DFT results

Cu2InGaTe4 [No. 121] by PET-MAD-S 1.6 (machine-learned potential) → ΔE_f -0.4 eV per atom
Sc4Ti2MgZnN2 [I4/mmm] by PBEsol → near-Fermi-level density of states (DOS, window half-width ≈ 0.2 eV) 0.598 states/eV per atom
L12 trinickel aluminide by AM05 → average volume per atom 11 Å3/atom
CsNaSeF6 [No. 149], +2% (0001) biaxial strain by r2SCAN+D3(BJ)-ATM → average high-frequency dielectric constant 2.065, static refractive index n(0) averaged over directions 1.437, double refraction (n_e − n_o) -0.008
Ag3VS2Se2 [Cmm2], on the lattice of Na3VS2Se2 by PBEsol → softest optical mode frequency at q = 0 (negative if unstable) -81.35 1/cm
L12 Pd3Sn [Pm-3m], -1.5% biaxial strain in the (111) plane by PET-OMAD-S (machine-learned potential) → average volume per atom 15 Å3/atom [measured: unstrained Pd3Sn (Pm-3m): volume 15.71 Å³/atom (diffraction)]
AuZn5 [No. 189], -0.5% (0001) biaxial strain by MACE-MPA-0 (machine-learned potential) → strain-induced change in total energy 0.163 meV per atom, ⟨σ_∥⟩ (tension positive) -0.349 GPa
ordered Ge3.5Si2.5C [No. 160] by SevenNet-l3i5 (machine-learned potential) → G_VRH 30.83 GPa, modulus of elasticity (Hill average) 82.31 GPa, elastic stiffness constant C11 107.0 GPa, elastic stiffness constant C12 55.27 GPa, elastic stiffness constant C13 68.92 GPa, elastic stiffness constant C33 174.5 GPa
L12 Fe3Ge, -2% axial strain in the [111] direction by r2SCAN+SOC → magnetization M 1.9 μ_B/atom [measured: unstrained Fe3Ge (cubic, Pm-3m): saturation moment per atom 1.65 μB]
BeCdHgTe3 [No. 156] by r2SCAN (remark: without LO-TO splitting) → top zone-centre optical mode 460 1/cm
Hg5SSeTe3 [No. 160], +2% axial strain in the [0001] direction by Stillinger-Weber (force field) → average volume per atom 31 Å3/atom
TaHfCN [No. 160] by PBEsol → average volume per atom 11 Å3/atom
PdNiGe [No. 129], uniaxial [001] strain of +1%, laterally clamped by HSE06 → computed bandgap 0.0 eV
InAl2NAs2 [No. 8], at a pressure of 8 GPa by PBEsol → average volume per atom 18 Å3/atom
Mg3Hf3NiPd5 [Cmm2] by rev-vdW-DF2 → near-Fermi-level density of states (DOS, window half-width ≈ 0.4 eV) 0.580 states/eV per atom
Be3ZnS2Se2 [R3m], -4.5% biaxial strain in the (0001) plane, other dimensions held by r2SCAN → softest optical mode frequency at q = 0 (negative if unstable) 58.07 1/cm, average high-frequency dielectric constant 5.624, static refractive index n(0) averaged over directions 2.372, double refraction (n_e − n_o) 0.055